Cd7Se5Te2 (R3m); r2SCAN+D4 (remark: doubtful: it includes the strain energy of another functional's geometry); formation energy: -0.7 eV atom⁻¹
ZnCN2 (I-42d), -1.5% uniaxial strain along [110], other dimensions held; BLYP; computed bandgap: 3.6 eV; vs measured: unstrained ZnCN2 (I-42d): band gap 4.32 eV (indirect gap)
Fe3CoPt2 (P4/mmm); HISS (remark: doubtful: it relaxed to a cell whose proportions differ from the given one's by over 8%; without LO-TO splitting); highest phonon wavenumber at q = 0 (without LO–TO splitting): 298 1/cm
cubic BAs (F-43m); HSE06; computed bandgap: 1.9 eV; vs measured: band gap 1.82 eV (cubic (zinc blende), single crystal, 300 K, UV-visible absorption)
ZnPt4Ba (F-43m); r²SCAN; density of states within about 0.2 eV of the Fermi energy: 0.635 states/eV per atom
InTi2N (R-3m), using the Hf2InN cell parameters; HSE12s; computed bandgap: 0.0 eV; vs measured: unstrained InTi2N (Cr2AlC type, P63/mmc): band gap 0 eV (a metal, no gap)
RbSrCaO6I (R3); r2SCAN+D4 (remark: doubtful); hole effective mass mh* harmonically averaged over directions: 3.389 mₑ
GeB2Se4 (I422); PBEsol; hole effective mass mh* harmonically averaged over directions: 0.359 mₑ
BaCN2 (R-3m), -1% biaxial strain in the (0001) plane; G0W0+BSE; binding energy Eb of the lowest-energy direct exciton: 1.095 eV; refractive index at λ = 589 nm from the Bethe–Salpeter equation: 1.884
In3AlP2AsSb (P1), ε = +2% along [010], all other strain components zero; MACE-MPA-0+D3(BJ) (machine-learned potential) (remark: without LO-TO splitting); highest phonon wavenumber at q = 0 (without LO–TO splitting): 402 1/cm
Ga2TeSe (R-3m), +3% shear strain between [11-20] and [1-100]; PBEsol; average nearest-neighbor distance: 2.755 angstrom; shortest Ga nearest-neighbour distance: 2.723 angstrom; maximum first-shell Ga–neighbour separation r_max: 2.888 angstrom
stannite SnZnCu2Se4, +2% biaxial strain parallel to (110); GAM; energy difference ΔE with respect to the unstrained lattice: 5.069 meV/atom; mean in-plane stress σ∥ (positive = tensile): 1.650 GPa
ZnPtMg2Sr (I4mm); PET-OMat-S (machine-learned potential); isotropic shear modulus μ (Hill approximation): 19.75 GPa; E_Hill: 51.84 GPa; elastic modulus C11: 61.67 GPa; elastic modulus C12: 35.19 GPa; elastic modulus C13: 37.33 GPa; elastic modulus C33: 74.04 GPa
AlGaO3 (P21/m); r²SCAN; lowest Γ-point phonon frequency excluding acoustic modes (imaginary reported as negative): 113.7 1/cm
ScCuSe2 (R-3m); optPBE-vdW; average volume per atom: 26 Å3/atom
HfRu3B (Pm-3m); HSE06; computed bandgap: 0.0 eV